DFT results

Within r²SCAN+rVV10, rock-salt SnTe (space group Fm-3m, cubic) (remark: negative for an imaginary frequency, so the structure is unstable in this method; without LO-TO splitting) is found to have a highest phonon wavenumber at q = 0 (without LO–TO splitting) of -32 cm^-1. When it is measured, the zone-centre TO phonon is 3.2 meV, or 25.8 cm⁻¹ (rock salt, 4 K).
Within r²SCAN, KI (space group Fm-3m) (on the r2SCAN+rVV10 structure) is found to have a high-frequency relative permittivity of 2.78. Measurements on it find an electronic permittivity of 2.62 (square of refractive index).
rhombohedral Bi2Te3 (space group R-3m) was studied in PET-OMATPES (a learned potential that was trained on r²SCAN), at its own relaxed structure and not DFT's, where its V/N equals 36 Å^3/atom. Experimentally, it has a volume of 33.95 Å³/atom (diffraction).
hcp Sc was studied in GGA-PBEsol, where its net magnetization equals 0.0 μB per atom.
alpha-ThSi2-type LaSi2 (space group I41/amd) was studied in GGA-PBE, where its V/N equals 22 Å^3/atom.
Ba<sub>3</sub>Ho<sub>2</sub>P<sub>4</sub>S<sub>16</sub> (space group Pbcn, orthorhombic) was studied in optB88-vdW (remark: 4f levels left out), where its calculated band gap equals 2.2 eV.
Within GGA-PBEsol, ceria (CeO2) (space group Fm-3m) (on the r2SCAN structure) (remark: on the structure from r²SCAN, of the electrons alone, at long wavelengths) is found to have a refractive index (RI) of 2.80 and an optical anisotropy Δn of 0.000. Experimentally, it has a refractive index of 2.4.
CeCu2Si2 (space group I4/mmm) was studied in PBE0, where its net magnetization equals 0.2 μB per atom.